Computed values

Compound, Symmetry, Case, Method, Remark, Result, expt.
rock-salt PbSe, Fm-3m, +1.2% uniaxial strain along [001], GFN1-xTB (tight binding), -, mean atomic volume 26.3 Å³ per atom, "unstrained PbSe (Fm-3m): volume = 28.45 Å³/atom (120 K, diffraction)"
defect chalcopyrite zinc gallium telluride, -, -, PBE+D4, -, effective mass of electrons 0.20 m₀, -
rock-salt calcium oxide, -, -, rigid-ion Morse (force field), -, mean atomic volume 13.6 Å³ per atom, "volume = 13.94 Å³/atom (298 K, diffraction)"
InLi₂Mg, "Fm3̄m, No. 225", -, LDA, -, average DOS within approximately ±0.2 eV of the Fermi level 0.289 states/eV per atom; average electron speed at the Fermi level 10.16 10⁵ m/s, -
zinc-blende gallium arsenide, -, at p = 8 GPa, PBEsol, -, B0 105 GPa, "GaAs (F-43m) at ambient pressure: bulk modulus = 74.8 GPa (single crystal, 300 K, from single-crystal elastic constants)"
ordered Sc₀.₅In₀.₅N, "R3̄m, No. 166", -, PBEsol, -, mean atomic volume 11.9 Å³ per atom, -
fluorite CdF2, Fm-3m, -, LDA, -, mean atomic volume 12.5 Å³ per atom, volume = 13.03 Å³/atom (diffraction)
c-boron arsenide, -, at p = 16 GPa, PBEsol, -, a 4.621 Å; calculated density 5.770 g cm⁻³; average nearest-neighbor distance 2.001 Å; minimum first-shell distance around As 2.001 Å; maximum first-shell As–neighbour separation r_max 2.001 Å; relative volume change -8.991 %, "BAs (zincblende, F-43m) at ambient pressure: a = 4.783 Å (single crystal), density = 5.22 g/cm³ (300 K)"
3C-silicon carbide, -, under uniaxial strain of +1.6% in the [110] direction, LDA, -, hole conductivity effective mass (directional harmonic mean) 0.501 m₀; energy relative to the unstrained structure 3.653 meV per atom; uniaxial normal stress (compression negative) 7.198 GPa, "unstrained SiC (3C, F-43m): hole mass = 0.45 m_e"
face-centered cubic iridium, -, +3.6% shear deformation between [001] and [110], PBEsol, -, dimensionless electron–phonon coupling λel-ph 0.415; conduction-electron mean free path at room temperature 8.734 nm, "unstrained Ir (Fm-3m): electron–phonon coupling constant = 0.33 (by McMillan's formula, from Tc and Debye temperature, assuming mu* = 0.13)"
ordered Ga₀.₅Al₀.₅N, "P3m1, No. 156", -, HSE06@PBE, -, computed VBM–CBM gap 4.22 eV, -
ordered Sc₀.₇₅Al₀.₂₅N, "I4/mmm, No. 139", +1% biaxial (001) strain at constant perpendicular cell length, optB88-vdW, -, effective mass of electrons 0.25 m₀, -
L12 Al₃Li, -, -, PW91, -, mean atomic volume 16.4 Å³ per atom, -
ordered Zn₀.₅Cd₀.₅Te, "P4̄m2, No. 115", -, PBEsol, -, Hill shear modulus 17.97 GPa; Hill Young's modulus EH 47.67 GPa; highest zone-center phonon frequency of the computed cell 169.5 cm-1; mixing energy relative to CdTe and ZnTe in the F4̄3m structure 10.83 meV per atom; VRH Poisson's ratio 0.327; aggregate compressional wave velocity VP 3.466 km/s, -
MgSc, Pm-3m, on the lattice of MgAg, PBEsol, -, average DOS within approximately ±0.2 eV of the Fermi level 1.101 states/eV per atom; average electron speed at the Fermi level 2.984 10⁵ m/s, -
HfSiC₂, "P4̄m2, No. 115", -1% (001) biaxial strain, r2SCAN, -, computed VBM–CBM gap 0.00 eV, -
Al₂GaP₃, "I4̄m2, No. 119", under uniaxial strain of +0.8% in the [001] direction, PET-OMat-S (machine-learned potential), -, orientation-averaged phonon thermal conductivity at room temperature 40.30 W/m-K; lattice thermal conductivity perpendicular to the c axis at room temperature 45.55 W/m-K; average κL at room temperature (isotopically pure) 41.17 W/m-K, -
B3 beryllium sulfide, -, under uniaxial strain of -1.5% in the [111] direction, PBEsol, -, Hill shear modulus 67.03 GPa; Hill Young's modulus EH 164.7 GPa; energy relative to the unstrained structure 2.112 meV per atom; uniaxial normal stress (compression negative) -2.975 GPa; VRH Poisson's ratio 0.229, -
Pt₂Mo₅Ta, "P4̄m2, No. 115", -, r2SCAN, -, formation energy from the elements -0.18 eV atom⁻¹, -
α-tungsten, -, -2% (111) biaxial strain, EAM (force field), -, energy relative to the unstrained structure 24.38 meV per atom; mean in-plane stress σ∥ (positive = tensile) -14.79 GPa, -
AlIn₂N₃, "P3m1, No. 156", -, PET-OMAD-S (machine-learned potential), -, mean atomic volume 13.8 Å³ per atom, -
ZrHfCSi, "P4/mmm, No. 123", -, r2SCAN, -, average DOS within approximately ±0.2 eV of the Fermi level 0.150 states/eV per atom; average electron speed at the Fermi level 5.044 10⁵ m/s; Hill shear modulus 99.57 GPa; Hill Young's modulus EH 246.4 GPa; elastic stiffness constant C11 289.8 GPa; elastic stiffness constant C12 122.7 GPa, -
AgNiSn2, P-3m1, -, PBE, -, mean atomic volume 20.4 Å³ per atom, -
HfTiN2, P4/mmm, 1 + 1 superlattice, PBE, -, mean atomic volume 10.8 Å³ per atom, -
diamond cubic tin, -, +1.5% (001) biaxial strain, PBEsol, -, calculated density 5.558 g cm⁻³; average nearest-neighbor distance 2.846 Å; minimum first-shell distance around Sn 2.846 Å; maximum first-shell Sn–neighbour separation r_max 2.846 Å; (001) out-of-plane strain -1.570 %, "unstrained Sn (grey, diamond, Fd-3m): density = 5.75 g/cm³ (298 K)"
AuAg₃, "Fm3̄m, No. 225", with the lattice vectors of Li₃Au, PBE, -, average DOS within approximately ±0.2 eV of the Fermi level 0.251 states/eV per atom; average electron speed at the Fermi level 13.54 10⁵ m/s, -
fluorite-type NbH2, Fm-3m, -, r2SCAN, -, dimensionless electron–phonon coupling λel-ph 0.454; conduction-electron mean free path at room temperature 6.635 nm, -
NaNCO, R3m, +2.4% biaxial strain in the (0001) plane, WC, -, energy relative to the unstrained structure 1.358 meV per atom; mean in-plane stress σ∥ (positive = tensile) 0.815 GPa, -
WTiN, "P3m1, No. 156", -, PET-OMat-S (machine-learned potential), without LO-TO splitting, top zone-centre optical mode 563 cm-1, -
AuScGe, "F4̄3m, No. 216", -, PET-OMAD-S (machine-learned potential), without LO-TO splitting, top zone-centre optical mode 230 cm-1, -
ordered AlP₀.₇₅As₀.₂₅, "P4̄m2, No. 115", -, PBE, -, hole conductivity effective mass (directional harmonic mean) 0.318 m₀, -
3R-CaSi2, R-3m, "+2.4% uniaxial strain along [1-100], other dimensions held", PBEsol, -, average DOS within approximately ±0.2 eV of the Fermi level 0.250 states/eV per atom; average electron speed at the Fermi level 4.168 10⁵ m/s; intraband plasma frequency ωp (isotropic average) 2.524 eV; direction-averaged resistivity scaling figure of merit (ρ0λ) 37.76 10⁻¹⁶ Ω m²; energy relative to the unstrained structure 4.932 meV per atom; uniaxial normal stress (compression negative) 3.006 GPa, -